{"compound": "Li2AgYBr6", "space_group": "C2", "method": "r2SCAN+rVV10", "magnetization M [μB/atom]": 0.00}
{"compound": "cubic Nb3Co4Sb4", "space_group": "No. 215", "method": "PBE", "highest magnetic moment on any atom [Bohr magnetons]": 0.22, "magnetisation μ_0M [T]": 0.05, "Fermi-level spin polarization magnitude [%]": 82, "energy by which FM order is favored over the best competing order [meV per magnetic atom]": 4.2}
{"compound": "orthorhombic Cs2PtBi2", "space_group": "No. 63", "system": "nonmagnetic calculation", "method": "r2SCAN+rVV10", "density ρ [g/cm³]": 7.35, "crystal binding energy relative to isolated atoms [eV/atom]": 3.04}
{"compound": "spinel MgSc2Se4", "space_group": "No. 227", "system": "neutral Se monovacancy (V_Se)", "method": "r2SCAN+rVV10", "E_vac (most electronegative element) [eV]": 4.14, "change in total cell magnetization due to one vacancy [Bohr magnetons]": 0.00}
{"compound": "tetragonal Ba(BF4)2", "space_group": "No. 89", "method": "r2SCAN", "volume per atom [Å3/atom]": 15.0, "experiment": "Ba(BF4)2 (C2/m): volume = 12.61 Å³/atom (200 K, diffraction)"}
{"compound": "RbLiZn3S4", "space_group": "I-4m2", "method": "HSEsol", "volume per atom [Å3/atom]": 24.1}
{"compound": "trigonal ScZr2Cl7", "space_group": "No. 149", "method": "r2SCAN+rVV10", "density ρ [g/cm³]": 3.22, "energy above the lowest-energy combination of other phases [meV per atom]": 22, "crystal binding energy relative to isolated atoms [eV/atom]": 4.74}
{"compound": "monoclinic Ra2BiPaO6", "space_group": "No. 12", "method": "r2SCAN", "density ρ [g/cm³]": 9.10, "energy above the lowest-energy combination of other phases [meV per atom]": -11, "crystal binding energy relative to isolated atoms [eV/atom]": 5.78}